First-principles data

formula  space group  system  method  remark  CBM depth below vacuum [eV]  measured
Hg2SSe  Cm  (010) facet, t_film = 10.6 Å  PBEsol  -  4.77  -
magnesium cadmium zinc sulfide (MgCdZn2S4)  Cm  (010) facet, t_film = 5.9 Å  r2SCAN  -  3.34  -
Al2AsP  R3m  (11-20) facet, t_film = 7.9 Å  HSE03  -  4.18  -
zinc-blende InP  F-43m  (110) facet, t_film = 6.2 Å  PBEsol  -  4.70  electron affinity = 4.4 eV ((110) face, derived from the photoelectric threshold)
wurtzite InAs  P63mc  (11-20) surface, 4.4 Å film  PBE+D3(BJ)  -  3.37  InAs (zincblende, F-43m): electron affinity = 4.9 eV (298 K)
SSeSn  Imma  (110) facet, t_film = 13.5 Å  HSE06@PBE  -  5.21  -
LiNOSi  Pca21  (100) facet, t_film = 13.1 Å  PBEsol  -  2.45  -
CsRbO2  Imm2  (100) surface, 6.3 Å film  PBEsol  -  1.29  -
scandium tantalum oxide (ScTaO4)  Cmmm  (100) facet, t_film = 13.3 Å  PBEsol  -  5.82  -
barium aluminum telluride (BaAl2Te4)  I422  (100) facet, t_film = 8.5 Å  PBEsol  -  3.45  -
MgSnN2  R3m  (11-20) surface, 6.8 Å film  PBE+D3(BJ)  -  4.64  -
Hf3S5Te  -  nanosheet  PBE  doubtful  4.93  -
PbBr2  -  Sb substituting for Pb in a sheet, 25% Sb  PBE  -  4.80  -
BiTeI  P3m1  sheet, 1 layer  PBE+D4  doubtful  3.91  -
BaSrBiCl  P4/mmm  (110) surface, 9.9 Å film  HSE06  -  2.54  -
beta-Ge3N4  P63/m  (0001) surface, 6.2 Å film  LDA  -  5.49  -
HfSSe  P3m1  nanosheet, 3 monolayers  HSE06@PBE  -  4.74  -
mercury zinc telluride (Hg4ZnTe5)  Imm2  (100) facet, t_film = 6.7 Å  PBE  -  3.85  -
1T-HfSe2  P-3m1  nanosheet, 4 monolayers  r2SCAN+D3(BJ)  -  5.01  -
Ge2SeS  -  sheet  PBEsol  -  3.70  -
magnesium zinc oxide (MgZnO2)  R-3m  (11-20) facet, t_film = 9.0 Å  PBEsol  -  3.74  -
β-InSe  P63/mmc  sheet, 3 layers  LDA  -  5.09  InSe (layered, R3m): electron affinity = 4.45 eV (few layers)
rock-salt BaS  Fm-3m  (110) facet, t_film = 9.1 Å  BLYP+D3(BJ)  -  0.82  BaS (cubic, Fm-3m): electron affinity = 0.84 eV (800 K)
gallium aluminum antimonide (GaAl2Sb3)  P3m1  (11-20) facet, t_film = 8.8 Å  r2SCAN  -  4.02  -